Computed values

GAM run on YAlO3 (space group #156) finished: formation energy = -2.50 eV per atom [experimental value: YAlO3 (perovskite, Pnma): formation enthalpy = -1813.4 kJ/mol (298 K)]
optPBE-vdW run on B2 CoHf (space group #221) (remark: not the ground state) finished: formation energy = -0.42 eV per atom [experimental value: formation enthalpy = -95 kJ/mol (experimental value quoted from Guo and Kleppa)]
PBEsol+D3(BJ) run on CaMg2AsP (space group P3m1), 3 + 3 superlattice (remark: doubtful: it includes the strain energy of another functional's geometry) finished: formation energy = -0.96 eV per atom
RPA@r2SCAN run on Hf2MoAu (space group #123) finished: formation energy = -0.33 eV per atom
HSE run on W2O2ClF5 (space group #12) (remark: doubtful: it includes the strain energy of another functional's geometry) finished: formation energy = -2.16 eV per atom
DFT-LDA run on Ba2SrPbPt2O6 (space group Cm) (remark: doubtful: it includes the strain energy of another functional's geometry) finished: formation energy = -2.02 eV per atom
DFT-LDA run on Mg6ZnGa (space group #200) finished: formation energy = -0.03 eV per atom
GGA-PBEsol run on SrTaO3 (space group P4/mbm) finished: formation energy = -2.99 eV per atom